DFT results

In2SeS (R3m), sheet, 3 layers
functional: HSE06@PBE
theoretical smallest direct gap: 1.577 eV

vacancy-ordered double perovskite SnCs₂I₆, (111)-oriented surface, 13.3 Å thick film
functional: r2SCAN meta-GGA
electron affinity: 5.20 eV

Ga₃InP₃As (P1), neutral In interstitial, 32 atoms/cell
functional: r2SCAN meta-GGA
largest shift of a host atom: 1.680 Å

CdHg₂Te₃ (C2)
functional: PET-OMAD-S (machine-learned potential)
volume: 30.1 Å³ per atom

SnZrBa₂O₆ (Fm3̄m)
functional: DFT-LDA
theoretical band gap: 3.98 eV
expt.: BaZr0.5Sn0.5O3 (alloy, Pm-3m): band gap 4.2 eV (UV-vis diffuse reflectance at room temperature)

CuWTi (P3m1), neutral antisite Cu on the W sublattice, 27-site supercell, all Δμ = 0 relative to the elemental phases
functional: DFT (PBEsol)
remark: doubtful: it includes the strain energy of another functional's geometry
defect formation energy: -0.21 eV

InKS₂ (R3̄m), (112̄0)-oriented surface, 3.9 Å thick film
functional: DFT (PBEsol)
electron affinity: 2.61 eV

ordered In₀.₅Ga₀.₅Se (P6₃mc), sheet, thickness of 2 layers
functional: PBE+D3(BJ)
remark: doubtful
electron affinity: 4.72 eV

Hf4CN2 (I-4m2), As substituting for N (site 1 of 2), 1 in 10
functional: DFT (PBEsol)
substitution energy: 4.42 eV

SnIn (I4̄m2)
functional: DFT (PBEsol)
theoretical band gap: 0.00 eV
expt.: SnIn (phase not stated): band gap 0 eV (a metal, no gap)

ordered Hf₀.₇₅Zr₀.₂₅N (P4/mmm), neutral N vacancy (next to 5 Hf and 1 Zr), 32-site supercell, all Δμ = 0 relative to the elemental phases
functional: DFT (PBEsol)
defect formation energy: 3.57 eV

ordered PdGe₀.₅Si₀.₅ (P2₁)
functional: PET-MAD-S 1.6 (machine-learned potential)
remark: without LO-TO splitting
top optical phonon: 331 cm⁻¹

ordered Ge₀.₅Si₀.₅O₂ (I4₁md), (110)-oriented surface, 8.7 Å thick film
functional: DFT (PBE)
ionization potential: 8.39 eV

AlGa₅Ru₆ (Pmmm), Cu on the Ru site (next to 8 Ga), with 8.33% copper
functional: DFT (PBE)
density of states within about 0.4 eV of the Fermi level: 0.657 states/eV per atom

Cd₆Te₅Se (P31m), (101̄0)-oriented surface, 6.9 Å thick film
functional: DFT (PBE)
theoretical smallest direct gap: 1.663 eV

TcAgO₄ (I4₁/a)
functional: SevenNet-0 (machine-learned potential)
energy of formation: -1.10 eV per atom